Calculated properties

crystal & space group & system & functional & computed lowest direct bandgap [eV] & observed \\
\hline
zinc-blende GaN & F-43m & (110) surface, 11.1 Å film & HSE06@PBE & 2.823 & bulk GaN (zincblende, F-43m): band gap 3.3 eV (0 K) \\
HfO2 & Pca21 & (100) surface, 5.2 Å film & PBEsol & 4.058 & bulk HfO2 (monoclinic, P21/c): smallest direct gap 5.61 eV (powder, 300 K, diffuse reflectance) \\
w-indium mononitride & - & (10-10) facet, 9.2 Å film & r2SCAN & 0.471 & bulk InN (P63mc): band gap 0.7 eV (300 K, direct) \\
tetragonal Na4SnS4 (sodium orthothiostannate) & P-42_1c, No. 114 & - & HSE06@PBE & 3.044 & - \\
CsCl-type CsH & Pm-3m & - & HSE06 & 3.663 & CsH (Fm-3m): band gap 4.4 eV (at zero pressure) \\
tetragonal LiBGeO4 & I-4, No. 82 & (100) facet, 6.8 Å film & HSE06@PBE & 5.121 & - \\
rhombohedral NaBiSSe & R3m, No. 160 & (11-20) facet, 4.1 Å film & HSE06@PBE & 3.060 & - \\
monoclinic MgCdZn2S4 & Cm, No. 8 & - & LDA & 1.740 & - \\